First-principles data

Task: estimate the GGA-PBE result for ordered InP0.5Sb0.5 (space group P3m1, #156) (12% unlike-species pairs, P3m1 ordering).
Answer: E − E(P3m1 order, 25% unlike pairs) -1.337 meV/atom

Task: estimate the GGA-PBEsol result for ordered CsGeCl2.5Br0.5 (space group Cmmm, #65).
Answer: directional harmonic mean hole mass ⟨1/mh*⟩⁻¹ 0.055 m0

Q: What does MACE-MPA-0 (machine-learned potential) give for HgPbSSe (space group P4/mmm, #123)?
A: The lowest q = 0 optical phonon frequency ν_opt (minus sign if imaginary) is -50.68 cm⁻¹.

Q: What does LDA give for ordered Ge0.5Si0.5C (space group P3m1, #156)?
A: The volume is 11.0 Å³ per atom.

Q: What does rev-vdW-DF2 give for PtSn2Hf2Se10 (space group P3m1, #156)?
A: The formation energy per atom is -0.74 eV/atom.

Q: What does GGA-PBEsol give for Ru2Nb (space group Fd-3m, #227)?
A: The N(E) within ~0.2 eV of EF is 1.237 states/eV per atom.

Q: What does GW (G₀W₀@PBE) give for lanthanum lutetium oxide (space group P3m1, #156) (under biaxial strain of -2.4% in the (0001) plane, other dimensions fixed) (remark: doubtful: the result may have an error that comes from the set-up or the analysis)?
A: The calculated min. direct gap is 4.730 eV.
Experiment gives LaLuO3 (Pnma) an optical gap of 5.6 eV (at an unstated temperature, on a single crystal).

Q: What does LDA give for Al3NPAs (space group P3m1) (-1% biaxial strain in the (0001) plane)?
A: The E_strained − E_unstrained is 2.154 meV/atom and the average of the two in-plane principal stresses (tension taken as positive) is -1.980 GPa.

Q: What does r2SCAN+rVV10 give for MnSbS3 (space group R-3, #148) ((0001)-plane biaxial strain: -0.8%)?
A: The directional harmonic mean hole mass ⟨1/mh*⟩⁻¹ is 1.291 m0 and the maximum local spin moment is 2.981 μ_B.

Q: What does PET-OMat-S+D3(BJ) (machine-learned potential) give for wurtzite GaAs (space group P63mc) (remark: without LO-TO splitting)?
A: The top zone-centre optical mode is 263 cm⁻¹.
As measured, GaAs (P63mc) has a highest zone-centre phonon of 267 cm⁻¹ (nanostructure, Raman scattering at room temperature).

Q: What does PET-OMat-S (machine-learned potential) give for stannite Cu2MnSnS4 (space group I-42m) (-1.5% biaxial strain in the (100) plane)?
A: The volume is 20.4 Å³ per atom.

Task: estimate the GGA-PBEsol result for ordered SnS0.25Te0.75 (space group Pm, #6).
Answer: average distance from the Sn site to its first coordination shell 3.080 Å

Q: What does GGA-PBE give for magnesium germanium nitride (space group R3m, #160) ((0001)-plane biaxial strain: +1%)?
A: The lowest q = 0 optical phonon frequency ν_opt (minus sign if imaginary) is 156.9 cm⁻¹.

Task: estimate the PW91 result for CuTa2 (space group P4/mmm, #123).
Answer: elastic constant C13 138.6 GPa, elastic constant C33 244.4 GPa, elastic constant C44 44.35 GPa, Poisson's ratio (Hill) 0.367, vL (polycrystal) 4.319 km/s and transverse wave speed cT in a polycrystalline solid 1.981 km/s

Task: estimate the GGA-PBE result for HfCr2CN2 (space group P3m1, #156).
Answer: volume 10.0 Å³ per atom

Task: estimate the GGA-PBEsol result for Co3Ru (space group P-6m2).
Answer: formation energy per atom 0.11 eV/atom